DFT results

KCuS2 (Cmcm), (100) surface, 8.1 Å film
functional: PBEsol+D3(BJ)
calculated lowest direct band-gap energy E_dir: 0.257 eV

rock-salt KCl
functional: PBE
calculated lowest direct band-gap energy E_dir: 5.169 eV
experimental value: band gap = 8.7 eV

beta-SiC, (110) slab, 10.8 Å film, hydrogen-capped
functional: HSE06
calculated lowest direct band-gap energy E_dir: 2.849 eV
experimental value: bulk SiC (3C, F-43m): smallest direct gap = 6.0 eV (298 K)

MoTiN₂O₂ (C2/m, no. 12), (001) slab, 18.9 Å film
functional: r2SCAN
calculated lowest direct band-gap energy E_dir: 1.873 eV

ordered SnS₁.₅Se₀.₅ (Cm, no. 8), 2D sheet, 4 layers
functional: r2SCAN+D3(BJ)
calculated lowest direct band-gap energy E_dir: 1.135 eV

BiSeCl (Pnma, no. 62), (001) slab, 11.2 Å film
functional: AM05
calculated lowest direct band-gap energy E_dir: 1.802 eV

ZrGeTe₄ (Cmc2₁, no. 36), (110) slab, 3.8 Å film
functional: HSE06@PBE
calculated lowest direct band-gap energy E_dir: 2.071 eV

AlLaO₃ (I4/mcm, no. 140)
functional: PBE
calculated lowest direct band-gap energy E_dir: 3.677 eV
experimental value: AlLaO3 (R-3c): band gap = 5.6 eV (single crystal, optical measurement)